DFT results

r2SCAN+rVV10 run on PbC2O4 in C2/c, #15, +1.6% (010) biaxial strain finished: volume = 13.0 Å³ per atom
DFT (PBEsol) run on Cd3SeTe2 in P-3m1, #164 finished: volume = 25.4 Å³ per atom
r2SCAN+D4 run on C22H18B2 in P21/c, at 4 GPa finished: volume = 7.6 Å³ per atom [measured: C22H18B2 (P21/c) at ambient pressure: volume = 9.31 Å³/atom (108 K, diffraction)]
HSE06+D3 run on C4H8N2O4 in C2/m, #12, under 8 GPa finished: volume = 7.5 Å³ per atom [measured: C4H8N2O4 (C2/m) at ambient pressure: volume = 9.35 Å³/atom (diffraction)]
DFT (PBEsol) run on Sc6Ru4FeCo in P4/mmm, #123, under uniaxial strain of +3% in the [100] direction finished: volume = 15.8 Å³ per atom
DFT (PBEsol) run on Mg2CdY3Cu3 in Amm2, -2.25% biaxial strain in the (001) plane finished: volume = 20.0 Å³ per atom
SevenNet-l3i5 (machine-learned potential) run on Al6N3P2As in Pmm2, #25 finished: volume = 12.5 Å³ per atom
r2SCAN+D3(BJ) run on TaWMo2S8 in P3m1 finished: volume = 18.3 Å³ per atom
PET-MAD-S 1.6+D3(BJ) (machine-learned potential) run on CSe2 in P4_2/mnm, #136, under 2 GPa finished: volume = 25.0 Å³ per atom
r2SCAN+D4 run on C8H6Se2 in P21/c finished: volume = 12.2 Å³ per atom
MACE-MPA-0 (machine-learned potential) run on InGa4N5 in Cm, #8 finished: volume = 12.4 Å³ per atom
rev-vdW-DF2 run on Mo3S3Se2Te in P3m1 finished: volume = 19.8 Å³ per atom